PBEsol gives an AlLiMoOs(110) slab (F-43m) (8.5 Å thick film) a γ_surf of 2.49 J/m^2. PBEsol predicts that a neutral F vacancy in BaMnPF (P4/nmm) (32-atom cell) has a near-Fermi-level density of states (DOS, window half-width ≈ 0.4 eV) of 0.640 states/eV per atom, a M_tot per cell of 9.305 μB and a largest local magnetic moment (spin contribution) of 1.330 μB. PBEsol predicts that substitutional Cr on the Ga site in Ga2Te5 (I4/m) (on 1 of 8 sublattice sites) has a M_tot per cell of 3 μB and a largest local magnetic moment (spin contribution) of 3.100 μB. r²SCAN gives an AuCaGa(100) slab (Imm2) (6.7 Å thick film) a computed band gap of 0.00 eV. r²SCAN gives CInZr3 (C2/m) a lattice parameter along the a axis of 10.80 angstrom, a lattice parameter b of 4.734 angstrom, a cell length c of 8.243 angstrom, a density of 6.904 g/cm³, an average distance from each atom to its closest neighbor of 2.397 angstrom and a conventional unit-cell parameter β of 113.9 degrees. PBEsol gives AgF6KRu (P312) a computed largest gap near E_F of 1.927 eV and a computed gap between the highest occupied and lowest unoccupied levels of 0.063 eV. r²SCAN predicts that an AuGaSr4(110) slab (P4/mmm) (8.2 Å thick film) has a γ_surf of 0.51 J/m^2. PET-OMat-S (machine-learned potential) gives Ir2NiZr (P4/mmm) a ΔH_f of -0.64 eV per atom. PBEsol gives Co2V2Zn (P4/mbm) a lattice parameter along the a axis of 6.725 angstrom, a cell length c of 2.650 angstrom, a density of 7.903 g/cm³, an average distance from each atom to its closest neighbor of 2.405 angstrom and a shortest nearest-neighbor distance of 2.346 angstrom. r²SCAN gives the (001) surface of CrB-type SrGe (Cmcm) (10.3 Å film) a near-Fermi-level density of states (DOS, window half-width ≈ 0.2 eV) of 0.329 states/eV per atom. HSE06 gives substitutional As on the O site in hexagonal LiO (P63/mmc) (2.78% As substitution) (remark: doubtful) a computed largest gap near E_F of 1.305 eV. In the lab, undoped LiO (P63/mmc) shows an optical gap of 3.0 eV (powder, 295 K, UV/Vis diffuse reflectance). PBEsol gives Ca6PdBi2 (P-62m) a K_0 of 37 GPa. GFN1-xTB (tight binding) gives Ge2Si9Sn (Cm) a computed largest gap near E_F of 0.226 eV and a computed gap between the highest occupied and lowest unoccupied levels of 0.226 eV. r²SCAN gives substitutional Ga on the Ge site (site 1 of 2) in AuGe5Y8 (I-4) (on 1 of 10 sublattice sites) a substitution energy of 1.13 eV. LDA predicts that neutral antisite Cu on the Mn sublattice in CuMnTe2 (P-4m2) (32-atom host supercell, chemical potentials taken from the elemental phases) (remark: doubtful: it includes the strain energy of another functional's geometry) has a defect formation energy of 0.24 eV. PBEsol predicts that the (100) surface of CuNiO2 (C2/m) (7.2 Å film) has a near-Fermi-level density of states (DOS, window half-width ≈ 0.2 eV) of 0.368 states/eV per atom, a spin polarisation near the Fermi level of 31.96 % and a largest local magnetic moment (spin contribution) of 1.164 μB. r²SCAN gives ordered B3Al0.5In0.5Sb3As (Fmm2) a density of 5.650 g/cm³, an average distance from each atom to its closest neighbor of 2.298 angstrom, a lattice parameter along the a axis of 7.571 angstrom, a lattice parameter b of 7.622 angstrom, a cell length c of 22.15 angstrom and a mean Al–neighbor distance (4 nearest neighbors) of 2.523 angstrom. HSE06 gives Ag6Pd7 (R-3m) (remark: doubtful: it includes the strain energy of another functional's geometry) a ΔH_f of -0.04 eV per atom. PET-OMat-S (machine-learned potential) gives substitutional Li on the Fe site in Fe2MnSi (Fm-3m) (on 1 of 16 sublattice sites) a substitution energy of 0.73 eV. HISS gives the (110) surface of Ni3In4 (C2/m) (3.9 Å film) (remark: doubtful) a near-Fermi-level density of states (DOS, window half-width ≈ 0.2 eV) of 0.391 states/eV per atom. HSEsol gives FePdTe4 (P2/m) a computed band gap of 0.00 eV. PBEsol predicts that Ca2AgCu3P4 (P-4m2) has an elastic stiffness coefficient c33 of 158.2 GPa, an elastic stiffness coefficient c44 of 47.93 GPa and a Poisson's ratio (Voigt–Reuss–Hill average) of 0.339. r²SCAN predicts that Hg3Mg6S2Se4Te3 (Cm) has an average electron effective mass of 0.13 m_0. LDA predicts that the (001) surface of BaCu2S2 (Pnma) (10.2 Å film) has an E_vac − E_VBM of 2.74 eV. r²SCAN predicts that the neutral Y vacancy in CaCu6Y2 (P6/mmm) (27-atom simulation cell) has an avg. 1NN radial relaxation around the defect (+ outward, − inward) of -0.248 angstrom and a maximum host-atom displacement Δr_max of 0.524 angstrom. r²SCANh gives HfTiSnS6 (Cm) (remark: doubtful: the k-points may have missed a band edge, or a crossing of bands) a computed band gap of 1.54 eV. r²SCAN+rVV10 gives the neutral Fe vacancy in Fe2Nb2Y (I4/mmm) (25-atom simulation cell) (remark: doubtful) a near-Fermi-level density of states (DOS, window half-width ≈ 0.4 eV) of 0.801 states/eV per atom, a spin polarisation near the Fermi level of -5.74 %, a M_tot per cell of 1.399 μB and a largest local magnetic moment (spin contribution) of 3.126 μB. WC predicts that YSc3Al4 (Im-3m) has a computed band gap of 0.00 eV. PET-OMAD-S (machine-learned potential) gives the (11-20) surface of BaSrPt2Ga2 (P-3m1) (8.7 Å film) a γ_surf of 0.79 J/m^2. HSE06 predicts that neutral O in an interstitial position in ordered Sr0.5Ca0.5Y2S4 (R3m) (28-atom host supercell, chemical potentials taken from the elemental phases) (remark: doubtful: it includes the strain energy of another functional's geometry) has a defect formation energy of -1.01 eV. PBEsol predicts that the (11-20) surface of Hf2InC (R3m) (4.9 Å film) has a γ_surf of 2.33 J/m^2. HSE06 gives the neutral La vacancy in LaP2Rh2 (P4/nmm) (40-atom simulation cell) a near-Fermi-level density of states (DOS, window half-width ≈ 0.4 eV) of 0.408 states/eV per atom.